Simulation summary

FePd (space group R-3m) by GGA-PBE -> average DOS within approximately ±0.2 eV of the Fermi level 0.920 states/eV per atom, ⟨vF⟩ 3.674 10⁵ m/s, spin polarization ratio near the Fermi energy -69.31 %, largest local spin magnetic moment μ_spin 2.913 μ_B [lab value: FePd (P4/mmm): ordered moment 3.01 μB (for Fe, extrapolated from room temperature to 0 K, by neutron diffraction)]
SrAl2TiO6 (space group R32) by r²SCAN -> cell volume per atom 10.1 Å³ per atom
LaLuO3 (space group C2/m), +2% uniaxial strain along [100], other dimensions held by r²SCAN -> elastic strain energy 2.906 meV per atom, σ (uniaxial, tension positive) 3.632 GPa
In₂GaP₃ (space group P3m1), under uniaxial strain of +1.5% in the [0001] direction by HSE06@PBE -> calculated energy gap 1.26 eV
FeCoNi₂ (space group Pmma), (001) biaxial strain, ε∥ = +1.6%, ε⊥ = 0 by GGA-PBEsol -> net magnetic moment μ 1.36 μB/atom
RbKMnF₄ (space group I4mm) by DFT-LDA -> electron effective mass 0.48 mₑ
CoNi₃ (space group R-3m), under uniaxial strain of -1.5% in the [0001] direction by WC -> net magnetic moment μ 0.85 μB/atom [lab value: unstrained CoNi3 (Fm-3m): saturation moment per atom 0.9 μB (extrapolated to 0 K and infinite field, magnetic induction)]
CdZn₂Te₃ (space group C222) by PET-OMat-S (machine-learned potential) -> lowest ω_opt(Γ) (< 0 if imaginary) 30.94 cm^-1
LaSi₂ (space group I4/mmm) by PET-OMat-S (machine-learned potential) -> cell volume per atom 25.6 Å³ per atom
La₂MnAlO₆ (space group P4/mmm), 4 GPa by GGA-PBEsol (remark: doubtful) -> net magnetic moment μ 0.40 μB/atom
Y₂LuScO₆ (space group P-6m2) by SCAN -> calculated smallest valence-to-conduction band gap at the same k-point 3.729 eV
TaNb₅N₆ (space group P-6m2) by GGA-PBEsol -> ΔHf -1.38 eV per atom